Simulation summary

With MACE-MPA-0 (machine-learned potential), we obtain for rhombohedral BaGa2As2 (barium gallium arsenide) in R-3m a mean atomic volume of 27 A^3/atom. In experiments on BaGa2As2 (P21/c), the volume is 25.62 Å³/atom (200 K, diffraction).
With hybrid DFT (HSE06), we obtain for orthorhombic Pt-Ni-Cu-Ru compound Pt2Ni2CuRu3 in Fmmm (+2% isotropic strain within the (001) plane) a mean atomic volume of 13 A^3/atom.
With DFT (r2SCAN), we obtain for trigonal Ga2In2As3Sb in P3m1 (+1% isotropic strain within the (0001) plane) a mean atomic volume of 28 A^3/atom.
Calculations on cubic Ba4Te3O in Pm-3m with DFT-PBEsol yield a mean atomic volume of 38 A^3/atom.
Calculations on orthorhombic TiMoN2 (titanium molybdenum nitride) in Pmmn with DFT (r2SCAN) yield a mean atomic volume of 10 A^3/atom.
With TM, we obtain for Na2AgAuSe2 in P-6m2 a mean atomic volume of 22 A^3/atom.
Calculations on hexagonal niobium monotelluride (NbTe) in P-6m2 with DFT (r2SCAN) yield a mean atomic volume of 22 A^3/atom.
With DFT (r2SCAN), we obtain for RuRh2 in I4/mmm a mean atomic volume of 14 A^3/atom.
With PET-OMat-S (machine-learned potential), we obtain for tetragonal Ir-Cu compound IrCu8 in I4/mmm a mean atomic volume of 12 A^3/atom.
With PET-OMat-S (machine-learned potential), we obtain for orthorhombic copper germanium selenide in Imm2 a mean atomic volume of 22 A^3/atom. As measured, Cu2GeSe3 (Cc) has a volume of 21.48 Å³/atom (293 K, diffraction).
With DFT-PBEsol, we obtain for triclinic Ge3C5 in P1 a mean atomic volume of 12 A^3/atom.
Calculations on 1T-palladium diselenide (+2% [0001] uniaxial strain) with DFT (LDA) yield a mean atomic volume of 19 A^3/atom. When unstrained PdSe2 (Pbca) is measured, the volume is 21.20 Å³/atom (diffraction).
Calculations on rhombohedral cesium hexafluorobromate (CsBrF6) in R-3m with DFT (r2SCAN) yield a mean atomic volume of 19 A^3/atom. In the lab, CsBrF6 (R-3) shows a volume of 17.48 Å³/atom (diffraction).
Calculations on NiAs-type magnesium telluride (+3% isotropic strain within the (11-20) plane) with DFT (LDA) yield a mean atomic volume of 27 A^3/atom. Measurements on unstrained MgTe (P63mc) find a volume of 33.00 Å³/atom (diffraction).
With OFR2, we obtain for AlB2-type BaGa2 in P6/mmm a mean atomic volume of 28 A^3/atom.
With SevenNet-l3i5 (machine-learned potential), we obtain for monoclinic Mg2Si2Bi3Sb in C2 a mean atomic volume of 34 A^3/atom.
With PET-OMat-S (machine-learned potential), we obtain for trigonal Zn3Se2Te in P3m1 a mean atomic volume of 26 A^3/atom.
Calculations on orthorhombic InCuSSe in I2_12_12_1 (-2.25% [001] uniaxial strain) with r²SCAN+SOC yield a mean atomic volume of 23 A^3/atom.
With hybrid DFT (HSE06), we obtain for orthorhombic SrPtO3 (strontium platinum oxide) in Imma a mean atomic volume of 12 A^3/atom.
With DFT-PBEsol, we obtain for hexagonal VZr3C2N2 in P-6m2 a mean atomic volume of 11 A^3/atom.
With r²SCAN+rVV10, we obtain for orthorhombic In3Ni3Rh3ScY2 in Imm2 (+0.5% isotropic strain within the (010) plane) a mean atomic volume of 17 A^3/atom.
With HSE06+D3(BJ), we obtain for trigonal GeAlSbSe in P3m1 a mean atomic volume of 26 A^3/atom.
With DFT (r2SCAN), we obtain for orthorhombic Ga2AlInP4 (gallium aluminum indium phosphide) in Amm2 a mean atomic volume of 22 A^3/atom.
Calculations on cubic K-Sr-Hg-Bi compound KSrHgBi in F-43m with PET-MAD-S 1.6 (machine-learned potential) yield a mean atomic volume of 35 A^3/atom.
Calculations on trigonal Sc2O (scandium oxide) in P-3m1 with AM05 yield a mean atomic volume of 15 A^3/atom.
Calculations on monoclinic Al4GaInN3P3 in Cm (+1.5% [100] uniaxial strain) with DFT-PBEsol yield a mean atomic volume of 16 A^3/atom.
Calculations on CsCuC2 in P4/mmm with DFT-PBEsol yield a mean atomic volume of 27 A^3/atom.
Calculations on KYSe2 in C2/m with vdW-DF2 yield a mean atomic volume of 31 A^3/atom.
With DFT (LDA), we obtain for orthorhombic ruthenium monoboride (RuB) in Immm a mean atomic volume of 10 A^3/atom.
With DFT-PBEsol, we obtain for trigonal Cu-In compound Cu2In3 in P-3m1 a mean atomic volume of 19 A^3/atom.
Calculations on orthorhombic Mo-Mn-Ir-Ni compound MoMnIrNi in Pmmm with MACE-MPA-0 (machine-learned potential) yield a mean atomic volume of 13 A^3/atom.
Calculations on tetragonal La-Ag-Zn compound La4Ag3Zn in P4/mmm (4 GPa) with rev-vdW-DF2 yield a mean atomic volume of 25 A^3/atom.